Computed values

ordered InTe$_{0.5}$Se$_{0.5}$ (No. 186) was studied in vdW-DF2 (remark: without LO-TO splitting), where its top optical phonon equals 180 cm⁻¹.
Fe$_5$Al$_2$ (No. 166) was studied in PBEsol (remark: without LO-TO splitting), where its top optical phonon equals 401 cm⁻¹.
Within PET-OMat-S (machine-learned potential), Y$_2$Ni$_3$Cu (No. 194) (remark: without LO-TO splitting) is found to have a top optical phonon of 235 cm⁻¹.
Within PBEsol, Cs$_3$VO$_2$S$_2$ (No. 44) (remark: without LO-TO splitting) is found to have a top optical phonon of 857 cm⁻¹.
Within PET-OMat-S (machine-learned potential), KSrRhH$_6$ (No. 216) (remark: without LO-TO splitting) is found to have a top optical phonon of 1852 cm⁻¹.
Ta$_4$Nb$_3$ (No. 166) was studied in PET-OMAD-S (machine-learned potential) (remark: without LO-TO splitting), where its top optical phonon equals 183 cm⁻¹.
Nb$_4$Ru$_5$Ir (No. 2) was studied in PET-OMAD-S (machine-learned potential) (remark: without LO-TO splitting), where its top optical phonon equals 246 cm⁻¹.
Within PBEsol, KHg$_2$AlS$_4$ (No. 23) (remark: without LO-TO splitting) is found to have a top optical phonon of 429 cm⁻¹.
Ti$_4$Ir$_2$Co (No. 166) was studied in MACE-MPA-0 (machine-learned potential) (remark: without LO-TO splitting), where its top optical phonon equals 253 cm⁻¹.
ordered SnS$_{1.6}$Se$_{0.4}$ (No. 12) was studied in rVV10 (remark: without LO-TO splitting), where its top optical phonon equals 304 cm⁻¹.
TiVWMn (No. 216) was studied in PBEsol (remark: without LO-TO splitting), where its top optical phonon equals 304 cm⁻¹.
Within SevenNet-l3i5 (machine-learned potential), ordered Ta$_{0.2}$Nb$_{0.8}$Mo (No. 123) (remark: without LO-TO splitting) is found to have a top optical phonon of 202 cm⁻¹.
Within PET-OMat-S (machine-learned potential), Ca2Pd6Sb3 (P-62m) (remark: without LO-TO splitting) is found to have a top optical phonon of 204 cm⁻¹.
CdIn$_4$Sb$_4$S (No. 160) was studied in PBEsol (remark: without LO-TO splitting), where its top optical phonon equals 287 cm⁻¹.
AuAg$_5$Zn$_6$ (No. 65) was studied in PBEsol (remark: without LO-TO splitting), where its top optical phonon equals 179 cm⁻¹.
Within PET-OMAD-S (machine-learned potential), La$_4$RuZn$_2$ (No. 12) (remark: without LO-TO splitting) is found to have a top optical phonon of 198 cm⁻¹.
Sb$_2$SeTe$_2$ (No. 11) was studied in rVV10 (remark: without LO-TO splitting), where its top optical phonon equals 169 cm⁻¹. When Sb2SeTe2 (rhombohedral tetradymite-type, R-3m) is measured, the highest zone-centre phonon is 168 cm⁻¹ (300 K, polarised micro-Raman).
Within MACE-MPA-0 (machine-learned potential), CrFeCoGa (No. 216) (remark: without LO-TO splitting) is found to have a top optical phonon of 236 cm⁻¹.
Within PET-OMat-S (machine-learned potential), Ti$_2$Ni$_3$Si$_4$ (No. 64) (remark: without LO-TO splitting) is found to have a top optical phonon of 484 cm⁻¹.
CaAu$_2$In$_2$ (No. 139) was studied in PET-OMat-S (machine-learned potential) (remark: without LO-TO splitting), where its top optical phonon equals 146 cm⁻¹.
Within PET-OMat-S (machine-learned potential), Au3AgIn5 (I-4m2) (remark: without LO-TO splitting) is found to have a top optical phonon of 142 cm⁻¹.
Ti$_2$Rh$_3$Cu (No. 164) was studied in PET-OMat-S (machine-learned potential) (remark: without LO-TO splitting), where its top optical phonon equals 265 cm⁻¹.
CsCuAs (No. 12) was studied in SevenNet-0 (machine-learned potential) (remark: without LO-TO splitting), where its top optical phonon equals 256 cm⁻¹.
KCuTe (No. 187) was studied in SevenNet-l3i5 (machine-learned potential) (remark: without LO-TO splitting), where its top optical phonon equals 173 cm⁻¹.
Within PET-MAD-S 1.6 (machine-learned potential), Au3In3Sn2 (Pmm2) (remark: without LO-TO splitting) is found to have a top optical phonon of 111 cm⁻¹.
Au$_3$Ag$_2$In (No. 10) was studied in PBEsol (remark: without LO-TO splitting), where its top optical phonon equals 156 cm⁻¹.
Within PBEsol, TiPdNiGa (No. 216) (remark: without LO-TO splitting) is found to have a top optical phonon of 230 cm⁻¹.
Ta$_2$Pd (No. 129) was studied in PET-MAD-S 1.6 (machine-learned potential) (remark: without LO-TO splitting), where its top optical phonon equals 176 cm⁻¹.
Within SevenNet-0 (machine-learned potential), Na$_2$ThAg$_2$Se$_4$ (No. 12) (remark: without LO-TO splitting) is found to have a top optical phonon of 168 cm⁻¹.
CsLiTeCl$_6$ (No. 149) was studied in PBEsol (remark: without LO-TO splitting), where its top optical phonon equals 304 cm⁻¹.
ordered Cs$_{0.2}$Rb$_{0.8}$I (No. 166) was studied in PET-OMat-S (machine-learned potential) (remark: without LO-TO splitting), where its top optical phonon equals 87 cm⁻¹.
LaCuO$_3$ (No. 57) was studied in SevenNet-0 (machine-learned potential) (remark: without LO-TO splitting), where its top optical phonon equals 601 cm⁻¹.